Calculated properties

- Cd2SnS4 (#82): HSE06+D3 cell volume per atom 24 Å3/atom
- CaBi2ZrO6 (#14): DFT-r2SCAN total magnetic moment per atom 0.0 μB per atom
- Nb-doped WS2 (10^19.9 cm⁻³) grown at 900 °C with an anion share of 0: VASP (PBEsol with hybrid band edges) log10 of the hole concentration in cm⁻³ 18.79, EA − EV 0.186 eV, log₁₀ of the solubility C_sol in cm⁻³ 19.92, supersaturation Δμ -0.00763 eV
- AlIn3Sb4 at +1% strain: golden rule with model ε(q) on k·p from HSE with spin-orbit coupling, exact exchange interpolated by composition log10 of the direct Auger recombination coefficient for holes -29.59 cm⁶/s
- Ba5Nb2O10 (#6): DFT-r2SCAN crystal density 5.86 g/cm³, cohesive energy Ec 6.08 eV per atom
- LaRuP(001) slab (#129): r2SCAN+rVV10 work function φ 2.8 eV
- beta-SbO2 (#15): DFT-r2SCAN crystal density 6.61 g/cm³, decomposition energy (negative if stable) -85 meV per atom, cohesive energy Ec 4.24 eV per atom [measured: SbO2 (cervantite, Pna21): density = 6.59 g/cm³; SbO2 (phase not stated): cohesive energy = 4.1853 eV per atom (0 K)]
- Pa3U (#221): DFT-PBE total magnetic moment per atom 0.0 μB per atom
- CsBiO2 (#15): DFT-r2SCAN total magnetic moment per atom 0.0 μB per atom
- W5Ge3 (I4/mcm): DFT-r2SCAN crystal density 15.62 g/cm³, decomposition energy (negative if stable) 225 meV per atom, cohesive energy Ec 6.21 eV per atom, Fermi-level density of states 0.50 per eV per atom
- UWO6 (#38): DFT-HSE06 calculated bandgap energy 3.3 eV
- L12 Pt3Sn: r2SCAN+rVV10 cell volume per atom 16 Å3/atom [measured: volume = 16.00 Å³/atom (diffraction)]
- MnNiCu (#44): DFT-r2SCAN maximum local magnetic moment 3.66 Bohr magnetons, spontaneous magnetization 0.00 T, magnitude of the spin polarization at the Fermi level 0.0 %, energetic preference for ferromagnetism over the lowest-lying alternative ordering -40 meV per magnetic atom
- Mg3MoO6 (R3): DFT-HSE06 calculated minimum direct band gap 4.02 eV
- ZrBeSi (P63/mmc), (10-11) surface: r2SCAN+rVV10 surface energy 2.6 J m⁻²
- H2N–Si–S–Si–OH dimers at +0.5% strain: VASP (PBE, half hole) 2p core-level shift (CLS) of the right-hand silicon atom 1.04 eV
- Ba2CdAs2 (#59): DFT-r2SCAN formation energy per atom -1.1 eV per atom
- TlPb2O2Cl3 (C2/m): r2SCAN+rVV10 total magnetic moment per atom 0.0 μB per atom
- GaIn3P2As2 on AlGa3As2Sb2 at −0.9% strain, cation first: DFT-PBEsol abs(ε_barrier) 0.571 %
- K2MgTe2 (Ibam), Sb on Te's site: the study of a defect (r2SCAN+rVV10, against HSE06's band edges) E_form (mid-gap Fermi level, growth conditions favoring the defect) 0.92 eV
- SiC: 4H-SiC with 2 Cl and 1 H added, in charge state +2, structure 711f65: DFT-r2SCAN total energy change from the initial state -1.45 eV
- Rb3Cu3As2(0001) slab (#166): HSE06, with the vacuum from r2SCAN+rVV10 HSE06 ionization potential of the most stable surface 2.39 eV, electron affinity (EA) from the HSE06 hybrid functional 0.30 eV
- Ca2PrMg4Ge4(110) slab (#71): DFT-r2SCAN surface energy 0.9 J m⁻²
- Hf3P2 (Pnma), (001) surface: DFT-r2SCAN surface energy 1.8 J m⁻²
- Pb(100) slab (#225): DFT-r2SCAN surface energy 0.3 J m⁻² [measured: Pb (fcc, Fm-3m): mean surface energy = 0.61 J/m² (value for 0 K)]
- YThNi4 (#129): DFT-r2SCAN total magnetic moment per atom 0.0 μB per atom
- Ag2SiO3 (#19): r2SCAN+rVV10 cell volume per atom 13 Å3/atom [measured: volume = 13.35 Å³/atom (diffraction)]
- ScReB4 (#65): DFT-r2SCAN crystal density 7.87 g/cm³, decomposition energy (negative if stable) 83 meV per atom, cohesive energy Ec 6.68 eV per atom, Fermi-level density of states 0.29 per eV per atom
- AgBiP2S6 (#2): HSE06+D3 cell volume per atom 21 Å3/atom [measured: volume = 21.67 Å³/atom (293 K, diffraction)]
- 400 °C-annealed ZnTe with a CdTe content of 10% and phosphorus doping of 10^17.9 cm⁻³ (growth conditions: 950 °C, anion share 0.4, 10^−1 bar hydrogen): VASP (PBEsol) log10 of the hole concentration in cm⁻³ 18.58, EA − EV 0.0452 eV, decimal logarithm of the compensation charge density in cm⁻³ 13.68, supersaturation Δμ -0.871 eV
- α-CsHF2 (I4/mcm): r2SCAN+rVV10 formation energy per atom -2.5 eV per atom [measured: formation enthalpy = -904.2 kJ/mol (298 K)]
- Ba2Ir (#63): DFT-PBE crystal density 6.29 g/cm³, cohesive energy Ec 3.83 eV per atom, Fermi-level density of states 1.18 per eV per atom